DFT results

Compound	Space group	System	lab value	Theory	Remark	Result
NiAs-type CrSb(10-10)	P6_3/mmc, No. 194	film 10.4 angstroms in thickness	-	DFT-LDA	-	total magnetic moment per atom 1.5 μ_B/atom
InAl3	-	thin film exposing the (0001) face, ca. 8 Å thick, outermost indium exchanged for silver	-	DFT (PBE)	-	theoretical band gap 0.0 eV
W3MoSe8	Imm2	In substituting for W (site 2 of 2), 1 in 6	-	rVV10	-	lattice parameter a 3.431 Å; lattice constant b 26.05 Å; unit-cell parameter c 5.942 Å; average bond length at the dopant site (6 nearest neighbors) 2.714 Å; relative change in volume per atom 3.543 %
Ge2Sc2SeTe4(010)	Cm, No. 8	film 11.5 angstroms in thickness	-	r2SCAN meta-GGA	-	ionization potential (IP) 5.1 eV
KBe2BO3F2	R32, No. 155	neutral point defect V_F, 36-atom cell, chemical potentials of the pure elements	-	DFT (PBE)	doubtful: it includes the strain energy of another functional's geometry	formation enthalpy 6.6 eV
ScTaPt2Ga2	Pmc2_1, No. 26	-	-	DFT (PBEsol)	-	density of states within about 0.4 eV of the Fermi energy 0.627 states/eV per atom
InBAl2SbP3	Pmm2, No. 25	-	-	DFT (PBEsol)	-	energy relative to the composition-weighted average of InBAl2Sb4 and InBAl2P4 in their Pmm2 forms -10.33 meV/atom
Al4InP3Sb2	Cm, No. 8	-	-	PET-MAD-S 1.6 (machine-learned potential)	-	longitudinal sound velocity v_l (polycrystalline) 5.397 km/s; transverse acoustic velocity v_T in polycrystalline form 3.034 km/s; Debye temperature from elastic wave velocities 344.4 K
WMo	Cmmm	(010) surface, 6.8 Å film	-	EAM (force field)	-	surface energy σ 2.4 J/m2
layered LiTiO2(11-20)	R-3m, No. 166	film 7.2 angstroms in thickness	-	DFT-LDA	doubtful: it includes the strain energy of another functional's geometry	surface energy σ 2.0 J/m2
AlCu	R-3m, No. 166	neutral point defect V_Al, Al-rich limit, 32-atom supercell	-	DFT (PBEsol)	-	formation enthalpy 1.3 eV
CdHfO3(001)	C2/m, No. 12	film 21.2 angstroms in thickness	-	DFT-LDA	doubtful: it includes the strain energy of another functional's geometry	surface energy σ 1.1 J/m2
MoSeS	P-3m1, No. 164	freestanding sheet, layer count 1	MoSeS (P3m1): band gap = 1.96 eV (film, 1 layer, 13 K, scanning tunnelling spectroscopy)	DFT-LDA	-	theoretical band gap 1.7 eV
Sn2Si3C4Ge	Cm, No. 8	neutral point defect Ge_Sn (next to 3 C and 1 Ge), 30-atom cell, chemical potentials of the pure elements	-	DFT (PBEsol)	doubtful: it includes the strain energy of another functional's geometry	formation enthalpy -0.3 eV
Zr3Ag	Pm-3m, No. 221	neutral point defect O_i, Zr-rich limit, 32-atom supercell	-	r2SCAN meta-GGA	-	formation enthalpy -5.8 eV
cubic BaZrO3	Pm-3m	neutral Ba vacancy, 40-atom cell	-	DFT (PBE)	-	mean outward NN displacement Δr around the defect 0.121 Å; maximum host-atom displacement 0.121 Å
MoTaTe4	P-6m2, No. 187	neutral point defect Mo_Ta, calculated in a cell of 24 atoms	-	rev-vdW-DF2	doubtful: the cells may differ in a second way, such as a distortion that only some of them made, so their differences needn't come from the stated change	maximum host-atom displacement 0.111 Å
InGa2N3(100)	Cmc2_1, No. 36	film 9.9 angstroms in thickness	-	HSE06@PBE	-	theoretical band gap 2.3 eV
CdZnTe2	R3m	(11-20) surface, 4.5 Å film	-	HSE06@PBE	-	ionization potential (IP) 5.9 eV
SiO2	-	thin film exposing the (001) face, ca. 7 Å thick, outermost oxygen exchanged for selenium	-	HSE06@PBE	-	ionization potential (IP) 7.2 eV
Ba2Cu2PSb	P-6m2	Te substituting for Sb, 1 in 4	-	DFT (PBEsol)	doubtful	density of states within about 0.4 eV of the Fermi energy 0.299 states/eV per atom
AuAlSe2	Pmn2_1, No. 31	freestanding sheet, 3-layer-thick film	-	PBE+D3(BJ)	doubtful	CBM depth below vacuum 4.6 eV
In3Al2P3As2	R3m	-	-	PET-MAD-S 1.6 (machine-learned potential)	-	shear modulus (VRH average) 32.48 GPa; VRH-averaged elastic modulus E 83.70 GPa; C11 113.6 GPa; C12 44.76 GPa; C13 36.63 GPa; C33 130.6 GPa
YScInN3	-	thin film exposing the (010) face, around 7 Å in thickness, indices relative to the ordered structure's axes, outermost Y exchanged for Lu	-	RPBE	-	ionization potential (IP) 3.9 eV